Ti3VReNiO (I41md) was studied in r2SCAN, where its cell volume per atom equals 13.1 Å³ per atom.
Within r²SCAN+U, CuVWO6 (R3) is found to have a cell volume per atom of 11.2 Å³ per atom.
Ag2Ta4O11 (R-3c) was studied in HSE06, where its cell volume per atom equals 12.1 Å³ per atom.
Within r2SCAN, Mg3Ga8Al2Sn3P16 (Pmn21) is found to have a cell volume per atom of 22.0 Å³ per atom.
MnU2N3 (Immm) was studied in r2SCAN, where its cell volume per atom equals 12.9 Å³ per atom.
Tm6Ta5C11 (R-3m) was studied in r2SCAN, where its cell volume per atom equals 12.9 Å³ per atom.
Experiment gives Al2O3 (R-3c) a volume of 8.53 Å³/atom (diffraction). Al2O3 (R-3) was studied in r2SCAN, where its cell volume per atom equals 8.8 Å³ per atom.
Experiment gives ZrW2O8 (P213) a volume of 17.44 Å³/atom (diffraction). ZrW2O8 (P213) was studied in HSE06, where its cell volume per atom equals 17.7 Å³ per atom.
Within r²SCAN+rVV10, Cu3VTe3Se (R3m) is found to have a cell volume per atom of 24.0 Å³ per atom.
LaNb3O9 (P-3c1) was studied in r2SCAN, where its cell volume per atom equals 13.9 Å³ per atom.
Within r2SCAN, CsRh8Si8 (P4/m) is found to have a cell volume per atom of 17.1 Å³ per atom.
KHf2As3 (P-3m1) was studied in r²SCAN+rVV10, where its cell volume per atom equals 23.5 Å³ per atom.
Ba4GeO3 (P21/m) was studied in r2SCAN, where its cell volume per atom equals 24.3 Å³ per atom.
Mn2FeRu5 (Amm2) was studied in r2SCAN, where its cell volume per atom equals 13.3 Å³ per atom.
In the lab, V3Pt (Pm-3n) shows a volume of 13.89 Å³/atom (diffraction). A15 V3Pt (Pm-3n) was studied in r2SCAN, where its cell volume per atom equals 13.8 Å³ per atom.
Within r²SCAN+rVV10, RbPt2IrSe6 (P63/mcm) is found to have a cell volume per atom of 28.6 Å³ per atom.
PtGaAl (F-43m) was studied in r2SCAN, where its cell volume per atom equals 17.2 Å³ per atom.
Within r²SCAN+rVV10, CsH2S3 (P1) is found to have a cell volume per atom of 25.4 Å³ per atom.
As measured, SrSiN2 (P21/c) has a volume of 13.71 Å³/atom (150 K, diffraction). Within r2SCAN, SrSiN2 (I-42d) is found to have a cell volume per atom of 13.1 Å³ per atom.
Within HSE06+D3, AuAs11S12Br12 (P1) is found to have a cell volume per atom of 24.4 Å³ per atom.
Within r2SCAN, Sr3Bi2O6 (R-3) is found to have a cell volume per atom of 18.3 Å³ per atom.
Within r2SCAN, Pd5AlTe2 (I4/mmm) is found to have a cell volume per atom of 20.0 Å³ per atom.
Within r2SCAN, Fe2Sb (P-3m1) is found to have a cell volume per atom of 15.8 Å³ per atom.
Na2ZnH2Te (Pnma) was studied in r²SCAN+rVV10, where its cell volume per atom equals 20.2 Å³ per atom.